Calculated properties

As measured, SiC (F-43m) has an electron mass of 0.31 m_e (zincblende). zinc-blende silicon carbide was studied in PBE, where its mean electron mass equals 0.29 m_e.
Within WC, RuFeS4 (space group P2/m) is found to have a lowest optical phonon at the zone centre (negative if imaginary) of 180.4 cm⁻¹.
Within PBE, Fe₃Sn (space group Pm-3m) is found to have a bulk modulus of 124 GPa.
TiAl (space group P-6m2) was studied in AM05, where its density of states within about 0.2 eV of the Fermi level equals 1.216 states/eV per atom, its mean Fermi velocity equals 3.018 10⁵ m/s and its largest spin moment on one atom equals 0.000 μB.
Within PBE, SiGe (space group Pmna) is found to have a lowest optical phonon at the zone centre (negative if imaginary) of 72.56 cm⁻¹.
Within HSE06@PBE, Cd₃F₂Br₂Cl₂ (space group Fmmm) ([010] axis strained uniaxially by +2%) is found to have a calculated smallest direct gap of 3.473 eV.
cubic Mo₄GaSe₈ was studied in PBEsol, where its energy of formation equals -0.62 eV/atom.
Within LDA, SrZrC₂I₂ (space group Cm) (+2.4% (001) biaxial strain, out-of-plane dimension fixed) is found to have a density of states within about 0.2 eV of the Fermi level of 0.333 states/eV per atom, an energy relative to the unstrained cell of 8.150 meV/atom and a mean in-plane stress, positive in tension of 2.320 GPa.
NaLaZr₂O₆ (space group I-42m) was studied in HSE06@PBE, where its calculated smallest direct gap equals 5.728 eV.
Within rev-vdW-DF2, GeSi₃O₈ (space group P-4m2) (remark: doubtful) is found to have a hole mass (harmonic mean over directions) of 1.760 m_e.
Experimentally, unstrained Zr (P63/mmc) has a density of 6490 kg/m³ (343 K). Experimentally, unstrained Zr (hcp, P63/mmc) has a = 3.23, c = 5.15 Å (polycrystal, 97.6% purity, textured). Within PBE, alpha-zirconium (space group P6₃/mmc) ([11-20] axis strained uniaxially by +1%) is found to have a lattice constant a of 3.233 Å, a lattice constant c of 5.158 Å, a density of 6.447 g/cm³, a mean distance to the nearest neighbour of 3.184 Å, a shortest distance from Zr to its first shell of neighbours of 3.184 Å and a longest distance from Zr to its first shell of neighbours of 3.265 Å.
CsAuAgCl₃ (space group Ama2) (biaxially strained by +1.2% in the (001) plane) was studied in MACE-MPA-0 (machine-learned potential), where its energy relative to the unstrained cell equals 0.476 meV/atom and its mean in-plane stress, positive in tension equals 0.177 GPa.
In the lab, Lu2O3 (Ia-3) shows a band gap of 5.5 eV. lutetium(III) oxide (space group P-3m1) was studied in PBE0@PBE, where its calculated band gap equals 7.06 eV.
Within PBE+D3(BJ), HfZrCl₈ (space group P-1) (biaxially strained by -3.6% in the (100) plane) is found to have a lattice constant a of 6.553 Å, a lattice constant b of 7.130 Å, a lattice constant c of 11.54 Å, a density of 3.447 g/cm³, a mean distance to the nearest neighbour of 2.385 Å and a shortest distance from Cl to its first shell of neighbours of 2.307 Å.
Within PET-OMat-S (machine-learned potential), Zr₂AgIn (space group P4mm) is found to have a shear modulus (Hill average) of 14.12 GPa, a Young's modulus (Hill average) of 40.09 GPa, an elastic constant C11 of 91.22 GPa, an elastic constant C12 of 87.94 GPa, an elastic constant C13 of 83.66 GPa and an elastic constant C33 of 81.89 GPa.
Within REBO (force field), a sheet of MoS2 (-1.2% biaxial strain in its plane) is found to have a lowest optical phonon at the zone centre (negative if imaginary) of 282.6 cm⁻¹.
Within PBE, NbTaCr₂N₂ (space group P4mm) (remark: doubtful: the average over energy may be far from the value at the Fermi level itself, and can even change the other way) is found to have a density of states within about 0.2 eV of the Fermi level of 0.369 states/eV per atom.
Within r2SCAN, B2 ScAl (space group Pm-3m) (+2.4% biaxial strain in the (001) plane) is found to have a volume of 19.5 Å³/atom.
Within GW (G0W0@PBE), MgZnTe₂ (space group R3m) is found to have a calculated smallest direct gap of 2.415 eV.
Within HSE06, Hg₅Se₂Te₃ (space group R3m) (biaxially strained by +3% in the (001) plane) is found to have a calculated smallest direct gap of 0.196 eV.
TiSiN₂O (space group Cc) was studied in MACE-MPA-0+D3(BJ) (machine-learned potential) (remark: doubtful: it relaxed to a cell whose proportions differ from the given one's by over 8%), where its volume equals 13.4 Å³/atom.
Within r²SCAN+rVV10, TaVMoO₈ (space group Cm) ([001] axis strained uniaxially by +2%) is found to have a mean electron mass of 1.30 m_e.
As measured, SrRuO3 (perovskite, Pnma) has an ordered moment of 1.4 μB (for Ru, neutron diffraction). Within WC, SrRuO3 (space group I4/mcm) is found to have a density of states within about 0.2 eV of the Fermi level of 0.479 states/eV per atom, a spin polarisation near the Fermi level of -24.07 % and a largest spin moment on one atom of 1.180 μB.
Within vdW-DF-cx, GeSiO₄ (space group C2) (at a pressure of 4 GPa) is found to have a mean electron mass of 0.74 m_e.
PbSi₃C₂Ge₂ (space group Cmm2) was studied in r2SCAN, where its volume equals 16.9 Å³/atom.
Ba2TiSnO6 (space group Pmm2) (-0.5% biaxial strain in the (010) plane) was studied in PBEsol, where its volume equals 13.3 Å³/atom.
Measurements on LaCl3 (P63/m) find an optical gap of 6.53 eV (10 K, luminescence excitation spectrum). lanthanum(III) chloride (space group Fm-3m) was studied in PBEsol, where its calculated band gap equals 2.65 eV.
MnPtTe₂ (space group Imm2) (biaxially strained by +3.6% in the (001) plane) was studied in PBE, where its net moment equals 0.93 μB/atom.
Within PBEsol, Sc4InN5 (space group C2/m) (-1% biaxial strain in the (001) plane) is found to have a mean electron mass of 0.39 m_e.
Y₃InN₄ (space group Cmmm) was studied in HSE06 (remark: doubtful: it includes the strain energy of another functional's geometry), where its energy relative to the C2/m order with 42% unlike pairs equals 2.446 meV/atom.
Within PBE+rVV10L, TiSi (space group Cmmm) is found to have a density of states within about 0.2 eV of the Fermi level of 0.591 states/eV per atom.
TaNb₅C₂N₄ (space group C2/m) was studied in r2SCAN, where its lattice constant a equals 16.37 Å, its lattice constant b equals 3.125 Å, its lattice constant c equals 5.437 Å, its density equals 9.183 g/cm³, its mean distance to the nearest neighbour equals 2.184 Å and its β of the conventional cell equals 109.4 °.